According to DFT-PBEsol, SrNiO<sub>2</sub> [Cmcm] has a net magnetic moment μ of 0.1 μB/atom.
According to DFT-PBEsol, the neutral Li interstitial (Li<sub>i</sub>) in Ga<sub>2</sub>AlInAs<sub>2</sub>BiSb [Pm] (32-atom host supercell, chemical potentials taken from the elemental phases) (remark: doubtful) has a ΔE<sub>f</sub> of -0.3 eV.
According to DFT-HSE06, a two-dimensional (2D) nanosheet of Sb₂SSeTe [R3m] (1-layer) (remark: doubtful) has a CBM depth below vacuum of 4.9 eV.
According to DFT-PBEsol, tungsten trioxide [Cmcm] has a cell volume per atom of 14 Å3/atom. In experiments on WO3 (P21/c), the volume is 13.22 Å³/atom (diffraction).
At the DFT-PBEsol level, Al at the Ge position (Al<sub>Ge</sub>) in GeSi<sub>2</sub>O<sub>6</sub> [C2] (1/4 substitution) shows a total spin moment m<sub>s</sub> of the cell of 1 Bohr magnetons and a maximum local spin moment of 0.155 Bohr magnetons.
According to rVV10, a nanosheet of TiFeI<sub>6</sub> [R3] (1L) has an avg. NN distance r<sub>NN</sub> of 2.792 Å, a vertical distance between the top and bottom atoms of 3.244 Å and a cell parameter a of 6.988 Å.
At the DFT-PBE level, Al on a lattice site (Al<sub>Ge</sub>) (site 2 of 2) in 4H-germanium [P6<sub>3</sub>/mmc] (1/32 substitution) shows a cell parameter a of 4.069 Å, a lattice constant c of 13.39 Å, a mean dopant-site bond length (CN = 4) of 2.485 Å and a relative variation of the volume per atom of 0.100 %.
According to DFT-PBE, half-Heusler TiCoAs has a Δn (n<sub>e</sub> − n<sub>o</sub>) of 0.000.